DFT results

We ran r2SCAN+D3(BJ) on CdI2-type ZnH₂O₂ and found that its calculated E_gap is 3.16 eV.
When Ge₃Si₅ in P4̄m2 is calculated with PBEsol, the calculated E_gap is 0.37 eV.
We ran r2SCAN on γ-magnesium orthogermanate (+2.25% biaxial strain parallel to (001), zero out-of-plane strain) and found that its calculated E_gap is 3.70 eV. When Mg2GeO4 (spinel, Fd-3m) is measured, the optical gap is 5.1 eV (film, spectroscopic ellipsometry).
When Li3Sb in Fm-3m (-1.6% uniaxial strain along [110]) is calculated with PBE, the calculated E_gap is 0.65 eV. Experimentally, unstrained Li3Sb (β, Fm-3m) has a band gap of 1.25 eV.
We ran r2SCAN on Pb₂SnSe₃ in I4/mmm and found that its calculated E_gap is 0.18 eV. In experiments on Pb2SnSe3 (alloy, Fm-3m), the band gap is 0.1 eV (film, doped, 2 K, infrared Landau-level magneto-spectroscopy).
When Ga₂ScN₃ in I4̄m2 is calculated with LDA, the calculated E_gap is 2.01 eV.
We ran HSE06@PBE on CaAlSiH in P3m1 (in the SrAlSiH lattice) and found that its calculated E_gap is 0.93 eV.
We ran HSE06@PBE on SrCd₂P₂ in P3̄m1 (in the CaCd₂P₂ lattice) and found that its calculated E_gap is 1.80 eV. Measurements on SrCd2P2 (P-3m1) find a band gap of 1.29 eV (a direct gap, at 298 K, by photoluminescence, on a powder).